First-principles data

## TiAg (Pmma)
r2SCAN meta-GGA results
formation energy: 0.04 eV per atom
experiment: TiAg (P4/nmm): formation enthalpy = -3.199 kJ/mol (powder, direct synthesis calorimetry)

## CrAs2 (Pnnm)
DFT-LDA results
remark: not the ground state
formation energy: -0.10 eV per atom

## FeSrCs₂O₆ (Fm3̄m, #225)
r2SCAN meta-GGA results
remark: not the ground state; doubtful
formation energy: -1.33 eV per atom

## ZnIn₂MgF₆ (Fm3̄m, #225)
optB86b-vdW results
remark: doubtful: it includes the strain energy of another functional's geometry
formation energy: -2.52 eV per atom